When NbRe (Pm-3m) is calculated with r²SCAN, the cell volume per atom is 16 A^3/atom.
When rhombohedral NiMn3Mo2N6 (R-3m) is calculated with r²SCAN, the rigidity modulus is 121 GPa and the modulus of elasticity in tension is 310 GPa.
We ran PBEsol on tetragonal Rh2TiGa (P4/mmm) and found that its cell volume per atom is 14 A^3/atom.
We ran r2SCAN+U on Mg12Ni23VO36 (Cm) and found that its bulk modulus B is 196 GPa.
When tetragonal CeTh3Fe4Si4 (P4mm) is calculated with HSE06, the computed energy gap is 0.0 eV.
We ran r2SCAN+rVV10 on monoclinic Cs9AsTe3 (P2/m) and found that its density is 4.02 g/cm^3, its E_compound − E_competing phases is 21 meV per atom and its cohesive energy is 2.35 eV/atom.
We ran r2SCAN+U on orthorhombic Ti3SnO8 (Pmma) and found that its density is 4.49 g/cm^3 and its E_compound − E_competing phases is 37 meV per atom.
When monoclinic Y3Hf2N5 (C2/m) is calculated with r²SCAN, the E_surf for the lowest-energy termination of the most easily formed face is 1.36 J m-2 and the work function of the most stable termination of the lowest-energy surface is 1.57 eV.
When orthorhombic Na2CuP (Pnma) is calculated with r²SCAN, the formation energy from the elements is -0.4 eV/atom.
We ran r²SCAN on monoclinic LiZnBeAlS4 (Pc) and found that its STH binding energy is 0.16 eV and its separation between the STH level and the top of the valence band is 1.09 eV.
We ran r²SCAN on orthorhombic Co7Ni3 (Amm2) and found that its highest magnetic moment on any atom is 2.02 μB, its μ_0M is 1.64 T, its absolute spin polarisation at the Fermi level is 65 % and its energy gain of the FM state over the most stable alternative spin configuration is 60 meV per magnetic atom.
We ran r²SCAN on L12 YPd3 and found that its net spin moment is 0.0 μ_B/atom.
We ran a search for surface states (r2SCAN+rVV10) on tetragonal Hg3BeSe4 (I-42m) (remark: may differ on a face or cut of like energy; a narrow gap among heavy atoms, without spin-orbit coupling) and found that its surface band gap (semilocal DFT) is 0.30 eV.
We ran HSE06 on orthorhombic ordered Mg0.5Zn0.5O (Pmc21) and found that its cell volume per atom is 12 A^3/atom.
We ran r2SCAN+rVV10 on a monoclinic NaB3C2N2(010) slab (Pm) and found that its ionization potential (IP) is 2.8 eV.
We ran r²SCAN on an orthorhombic LiIr3O6(101) slab (Pnnm) and found that its surface formation energy is 1.3 J m-2.
We ran r²SCAN on Al5GeSe4 (P31m) and found that its cell volume per atom is 25 A^3/atom.
We ran r2SCAN+rVV10, against HSE06's band edges on a beryllium-on-aluminum substitution (Be(Al)) in defect chalcopyrite CdAl2Te4 (I-4) and found that its depth of the impurity acceptor level above the top of the valence band is 0.44 eV and its deepest defect transition level, from the nearer of the VBM and CBM is 0.44 eV.
When tetragonal Sr3Sc2O5Te (P4/mmm) is calculated with r²SCAN, the net spin moment is 0.0 μ_B/atom.
When trigonal MgTiTeO6 (P321) is calculated with r²SCAN, the cell volume per atom is 11 A^3/atom.
We ran r²SCAN on a tetragonal Mg11Zn4TiS16(101) slab (I-42m) and found that its surface formation energy is 0.6 J m-2.
We ran B3LYP on rhombohedral CaSnO3 (R-3) and found that its computed energy gap is 4.9 eV. Measurements on it find a band gap of 4.4 eV (powder, optical absorption).
When hydrogen in an interstitial position (H(i)) in monoclinic Zn2Be3Te5 (C2) is calculated with the study of a defect (r2SCAN, against HSE06's band edges), the defect formation energy E_f (E_F at midgap, most favorable chemical potentials) is 1.65 eV.
When an orthorhombic Y3Si4(114) slab (Cmcm) is calculated with r2SCAN+rVV10, the surface formation energy is 1.3 J m-2.